{"compound": "HfZrO4", "space_group": "#14", "system": "(001) face, 8.0 Å thin film", "method": "DFT (PBE)", "EA [eV]": 3.00}
{"compound": "Zn3SSeTe", "space_group": "#156", "system": "(11-20) face, 4.1 Å thin film", "method": "DFT (PBE)", "EA [eV]": 3.25}
{"compound": "PbSe", "system": "(110) film, thickness ~9 Å, Ge replacing the outermost Pb atoms", "method": "DFT (PBEsol)", "ionization potential [eV]": 5.20}
{"compound": "AlVC2", "space_group": "#160", "system": "(11-20) face, 4.9 Å thin film", "method": "PET-MAD-S 1.6+D3(BJ) (machine-learned potential)", "specific surface energy [J m⁻²]": 2.29}
{"compound": "GaSb", "system": "(110) face, 17.6 Å thin film", "method": "DFT (PBEsol)", "EA [eV]": 4.16, "experiment": "electron affinity = 4.06 eV (single crystal, (110) face, photoelectric threshold minus gap)"}
{"compound": "MgCdS2", "system": "(11-20) film, ~8 Å slab cut parallel to {110} of the cubic parent structure, with Se occupying the outermost S sites", "method": "DFT (PBEsol)", "mean nearest-neighbour distance [Å]": 2.461, "height difference Δz between the highest and lowest atoms [Å]": 6.968, "shortest interatomic distance between a substituted site and the remainder of the film [Å]": 2.487}
{"compound": "WMoS2Te2", "space_group": "#8", "system": "sheet, 1L", "method": "HSE06@PBE", "remark": "doubtful", "EA [eV]": 2.87}
{"compound": "Zn3STe2", "space_group": "#156", "system": "(11-20) face, 4.1 Å thin film", "method": "rSCAN", "EA [eV]": 2.86}
{"compound": "B2 NiAl", "system": "(110) face, 4.0 Å thin film", "method": "DFT (PBEsol)", "vacuum work function [eV]": 4.81, "experiment": "work function = 4.81 eV (CsCl structure (B2), (110) face, photoemission low-energy cutoff)"}
{"compound": "PtPd2Ni3Si3", "space_group": "#38", "system": "(010) face, 5.3 Å thin film", "method": "DFT (PBEsol)", "vacuum work function [eV]": 4.59}
{"compound": "Ba3SrS4", "space_group": "Pm-3m", "method": "DFT (PBE)", "low-frequency dielectric constant": 16.7}
{"compound": "alpha2-Au3Zn", "system": "In replacing Au (site 3 of 3), dopant: In, 8.33%", "method": "DFT (PBE)", "unit-cell parameter a [Å]": 17.37, "lattice parameter b [Å]": 5.643, "cell length c [Å]": 5.711, "average nearest-neighbor distance at the 12-coordinate dopant site [Å]": 2.939, "relative change in volume per atom [%]": 2.160}
{"compound": "GeSe2", "space_group": "#122", "system": "neutral missing Ge atom, 24-atom supercell, Ge-rich conditions", "method": "MACE-MPA-0 (machine-learned potential)", "defect formation enthalpy ΔHf [eV]": 2.21}
{"compound": "Al4Sb3As", "space_group": "#215", "method": "PBE+D3(BJ)", "hole effective mass (harmonic mean over directions) [m_e]": 0.184}
{"compound": "rhombohedral LiNbO3", "space_group": "#161", "system": "neutral Li self-interstitial, 40-atom host supercell", "method": "r2SCAN meta-GGA", "maximum change in position of a host atom [Å]": 0.407}
{"compound": "PtCu3", "space_group": "#221", "system": "(111) face, 6.5 Å thin film", "method": "r2SCAN meta-GGA", "remark": "doubtful", "DOS within ~0.2 eV of EF [states/eV per atom]": 0.390}
{"compound": "Ti6CN5", "space_group": "P2/m", "method": "DFT (PBEsol)", "DOS within ~0.4 eV of EF [states/eV per atom]": 0.373}
{"compound": "Li2AgSb", "space_group": "#63", "method": "DFT (PBE)", "computed highest occupied to lowest unoccupied eigenvalue gap [eV]": 0.198, "computed maximum gap around the Fermi energy [eV]": 0.205}
{"compound": "hexagonal antiperovskite NaBa3N", "system": "C replacing N, substituted fraction x = 1/6", "method": "r2SCAN meta-GGA", "unit-cell parameter a [Å]": 8.527, "cell length c [Å]": 6.994, "average nearest-neighbor distance at the 6-coordinate dopant site [Å]": 2.775, "relative change in volume per atom [%]": 0.966}
{"compound": "ZrTi2N3", "space_group": "P-3m1", "system": "(10-10) surface, 10.6 Å film", "method": "DFT (PBE)", "remark": "doubtful: it includes the strain energy of another functional's geometry", "specific surface energy [J m⁻²]": 2.57}
{"compound": "MoReS2Se2", "space_group": "#8", "system": "sheet, 2 monolayers", "method": "PBE+D3(BJ)", "remark": "doubtful", "vacuum work function [eV]": 4.50}
{"compound": "GeSi3", "space_group": "#156", "system": "neutral missing Si atom (site 7 of 9), 48-atom supercell, Si-rich conditions", "method": "DFT (PBEsol)", "remark": "doubtful", "defect formation enthalpy ΔHf [eV]": 2.96}
{"compound": "Sc2Zn2InGaO8", "space_group": "#8", "method": "DFT-LDA", "hole effective mass (harmonic mean over directions) [m_e]": 1.908}
{"compound": "CuPt-type InGaAs2", "system": "(11-20) face, 8.4 Å thin film", "method": "HSEsol", "ionization potential [eV]": 5.38}
{"compound": "W2MoSi6", "space_group": "#69", "system": "(110) face, 3.9 Å thin film", "method": "DFT (PBE)", "specific surface energy [J m⁻²]": 2.45}
{"compound": "Si6As5P", "system": "sheet", "method": "DFT (PBEsol)", "remark": "doubtful", "ionization potential [eV]": 5.40}
{"compound": "hexagonal Laves phase ZrAl2", "system": "In replacing Al (site 1 of 2), substituted fraction x = 1/24", "method": "DFT (PBEsol)", "substitution energy E_sub [eV]": 0.72}
{"compound": "pyrochlore Y2Hf2O7", "method": "DFT (PBE)", "unit-cell parameter a [Å]": 10.50, "mass per unit volume [g/cm3]": 7.418, "mean nearest-neighbour distance [Å]": 2.128, "mean interatomic distance between hafnium and its 6 nearest neighbouring atoms [Å]": 2.073}
{"compound": "trirutile Li2TiF6", "system": "(001) face, 9.1 Å thin film", "method": "r2SCAN+D3(BJ)-ATM", "ionization potential [eV]": 8.85}
{"compound": "anti-K2NiF4-type Ca4Bi2O", "system": "(100) face, 7.1 Å thin film", "method": "MACE-MPA-0+D3(BJ) (machine-learned potential)", "specific surface energy [J m⁻²]": 0.97}
{"compound": "HfZr2TiO8", "space_group": "Fmm2", "system": "Cl substituting for O (4-fold site), 1 in 16", "method": "DFT (PBEsol)", "remark": "doubtful: it relaxed to a cell whose proportions differ from the given one's by over 8%", "substitution energy E_sub [eV]": 4.19}
{"compound": "Ta2Si", "space_group": "#140", "system": "(101) face, 5.9 Å thin film", "method": "DFT (PBE)", "mean nearest-neighbour distance [Å]": 2.575, "film thickness (nucleus to nucleus) [Å]": 4.229, "shortest interatomic distance d_min [Å]": 2.514}